Ta2Ge (space group I4/mcm, #140), treated as non-magnetic by r2SCAN meta-GGA => atomic volume 16.7 Å^3/atom
CaGa2Si2O8 (space group P-1, #2) by r2SCAN+rVV10 => atomic volume 13.1 Å^3/atom
TiNbO4 (space group Cmmm, #65) by r2SCAN meta-GGA => atomic volume 11.2 Å^3/atom
ordered Rb0.5Na3.5CoO3 (space group C2/m, #12) by r2SCAN+U => atomic volume 15.6 Å^3/atom [lab value: volume = 15.90 Å³/atom (diffraction)]
Na3Se2S (space group P-62m, #189) by r2SCAN+rVV10 => atomic volume 24.2 Å^3/atom
Li2Pd2Ge (space group R-3m, #166) by r2SCAN meta-GGA => atomic volume 13.8 Å^3/atom
β-zirconium by r2SCAN meta-GGA => atomic volume 22.9 Å^3/atom [lab value: volume = 23.72 Å³/atom (diffraction)]
α-yttrium pyrosilicate by r2SCAN meta-GGA => atomic volume 11.9 Å^3/atom [lab value: volume = 11.89 Å³/atom (diffraction)]
Mg7Sn4 (space group Immm, #71) by r2SCAN+rVV10 => atomic volume 24.6 Å^3/atom
gamma-Ge3N4 (space group Fd-3m) by r2SCAN+rVV10 => atomic volume 9.8 Å^3/atom
BaTeO3 (space group P21/m) by B3LYP => atomic volume 19.8 Å^3/atom [lab value: volume = 18.76 Å³/atom (diffraction)]
Sr3Os2O9 (space group R-3m, #166) by r2SCAN meta-GGA => atomic volume 12.6 Å^3/atom
HgAs2O6 (space group P-31m, #162) by r2SCAN meta-GGA => atomic volume 11.5 Å^3/atom [lab value: volume = 11.28 Å³/atom (293 K, diffraction)]
Ag3GeTe4 (space group I-42m, #121) by r2SCAN+rVV10 => atomic volume 30.5 Å^3/atom
Sc2GeSe (space group R-3m, #166) by r2SCAN meta-GGA => atomic volume 20.9 Å^3/atom
rubidium tellurate (space group P2_1/c, #14) by r2SCAN+rVV10 => atomic volume 18.1 Å^3/atom